Simulation summary

MoWS₂Se₂ [No. 187], +3.6% (0001) biaxial strain
functional: rev-vdW-DF2
remark: without LO-TO splitting
highest-frequency Γ mode without LO–TO splitting: 428 cm⁻¹

Ga₂Cu₂S₃Se [No. 5]
functional: vdW-DF-C09
remark: without LO-TO splitting
highest-frequency Γ mode without LO–TO splitting: 347 cm⁻¹

rhombohedral graphite (C) [R-3m], +2% biaxial strain in the (0001) plane
functional: r2SCAN+rVV10
remark: without LO-TO splitting
highest-frequency Γ mode without LO–TO splitting: 1475 cm⁻¹
measured: unstrained C (diamond, Fd-3m): highest zone-centre phonon = 1332 cm⁻¹ (single crystal, Raman)

cubic KBH₄ [No. 216], uniaxial [110] strain of +1%
functional: PBE
remark: without LO-TO splitting
highest-frequency Γ mode without LO–TO splitting: 2345 cm⁻¹
measured: unstrained KBH4 (rock salt type, face-centred cubic, Fm-3m): highest zone-centre phonon = 2305 cm⁻¹ (powder, Raman spectroscopy)

K₄Ag₂AsBi [No. 38], under biaxial strain of +3% in the (001) plane, other dimensions fixed
functional: PBEsol
remark: without LO-TO splitting
highest-frequency Γ mode without LO–TO splitting: 208 cm⁻¹

Zn₂FeLa [No. 123]
functional: PET-OMat-S (machine-learned potential)
remark: not the ground state; without LO-TO splitting
highest-frequency Γ mode without LO–TO splitting: 202 cm⁻¹

anatase TiO2 [I41/amd], +1% uniaxial strain along [110]
functional: PBE
remark: without LO-TO splitting
highest-frequency Γ mode without LO–TO splitting: 596 cm⁻¹
measured: unstrained TiO2 (anatase, I41/amd): highest zone-centre phonon = 639 cm⁻¹ (powder, Raman)

InAuS₂ [No. 156]
functional: PBE
remark: without LO-TO splitting
highest-frequency Γ mode without LO–TO splitting: 275 cm⁻¹

ordered Ge₀.₅Si₀.₅O₂ [No. 65], +3% (001) biaxial strain
functional: PBEsol
remark: without LO-TO splitting
highest-frequency Γ mode without LO–TO splitting: 819 cm⁻¹

ordered Sc₀.₅Al₀.₅N [No. 187]
functional: LDA
remark: without LO-TO splitting
highest-frequency Γ mode without LO–TO splitting: 685 cm⁻¹

AlGa₂InO₆ [No. 146]
functional: PBEsol
remark: without LO-TO splitting
highest-frequency Γ mode without LO–TO splitting: 670 cm⁻¹

Cu3Au-type Pt₃V
functional: PBEsol
remark: without LO-TO splitting
highest-frequency Γ mode without LO–TO splitting: 187 cm⁻¹

ordered Ba₀.₅Sr₀.₅O [No. 166]
functional: LDA
remark: without LO-TO splitting
highest-frequency Γ mode without LO–TO splitting: 414 cm⁻¹

WSO₆, two-dimensional (2D) nanosheet
functional: PBEsol
remark: without LO-TO splitting
highest-frequency Γ mode without LO–TO splitting: 1413 cm⁻¹

WO3 [Pm-3m], +1% uniaxial strain along [001]
functional: rev-vdW-DF2
remark: without LO-TO splitting
highest-frequency Γ mode without LO–TO splitting: 581 cm⁻¹

HfSi₅N₈ [No. 166], lattice fixed to that of GeSi₅N₈
functional: PBEsol
remark: without LO-TO splitting
highest-frequency Γ mode without LO–TO splitting: 1008 cm⁻¹